We ran SCAN on O3-type sodium ferrite (remark: not the ground state) and found that its magnetization M is 1.25 Bohr magnetons per atom. In the lab, NaFeO2 (R-3m) shows a saturation moment per atom of 1.25 μB (in a saturating field, pulsed-field magnetization to 25 T). When Fe5Ni3Pt2 (space group R-3m) is calculated with RPBE, the magnetization M is 1.76 Bohr magnetons per atom. When TiVNbHfO8 (space group Pmmm, no. 47) is calculated with r2SCAN meta-GGA, the magnetization M is 0.15 Bohr magnetons per atom. When AsFe<sub>2</sub>O<sub>6</sub>Sb (space group R3m, no. 160) is calculated with LDA+U (remark: not the ground state), the magnetization M is 1.00 Bohr magnetons per atom. When Co<sub>3</sub>Ge<sub>2</sub>Nb<sub>3</sub>Si (space group P-62m, no. 189) (-3% biaxial strain parallel to (10-10), zero out-of-plane strain) is calculated with DFT (PBE), the magnetization M is 0.15 Bohr magnetons per atom. When dysprosium oxytelluride (space group I4/mmm, no. 139) (biaxial ε<sub>∥</sub> = +1.5%, (001) plane) is calculated with DFT (PBE), the magnetization M is 1.98 Bohr magnetons per atom. We ran DFT (PBEsol) on Fe<sub>2</sub>MnNi<sub>3</sub> (space group Pmmm, no. 47) (+1.5% biaxial strain parallel to (100), zero out-of-plane strain) and found that its magnetization M is 1.47 Bohr magnetons per atom. We ran DFT (PBE) on Co<sub>7</sub>MgO<sub>8</sub> (space group P3m1, no. 156) (uniaxial [0001] strain of +1.5%, laterally clamped) (remark: not the ground state) and found that its magnetization M is 1.31 Bohr magnetons per atom.